DFT results

When monoclinic KSrCaNF2 in P2_1/m is calculated with r2SCAN, the incompressibility is 53 GPa.
We ran a Pourbaix diagram (r2SCAN, with tabulated energies of ions and oxides) on Ta in P2/m (pH: 7) and found that its aqueous decomposition free energy ΔG_pbx at 1.23 V and pH 7 is 9.95 eV atom⁻¹, its fraction of non-O, non-H atoms dissolved or released as gas at pH 7 and 1.23 V is 0.00 % and its volume of oxygen-bearing solid decomposition products relative to the original volume at 1.23 V and pH 7 is 2.3.